First-principles data

| formula | space group | system | lab value | functional | remark | cell volume per atom [Å³ per atom] |
|---|---|---|---|---|---|---|
| NdOI | P4/nmm | - | - | r2SCAN+D3(BJ) | doubtful: the cell isn't fully relaxed | 25 |
| ordered SrSe0.5Te0.5 | P4/nmm | - | - | r2SCAN | - | 40 |
| B2 PdAl | Pm-3m | -0.8% (001) biaxial strain | - | r2SCAN | doubtful: the k-mesh, or the interpolation on it, may be too coarse | 14 |
| Mg2Ti4CN | P-3m1 | - | - | PET-OMAD-S (machine-learned potential) | - | 15 |
| Mg3Cd2HgTe6 | Cm | - | - | r2SCAN | - | 35 |
| InN | F-43m | - | InN (P63mc): volume 15.39 Å³/atom (diffraction) | PBEsol+D3(BJ) | - | 16 |
| MgPbSn2Se4 | P2/m | - | - | SG4 | - | 25 |
| Fe2Ru9Cu | P4/mmm | - | - | PBEsol | - | 13 |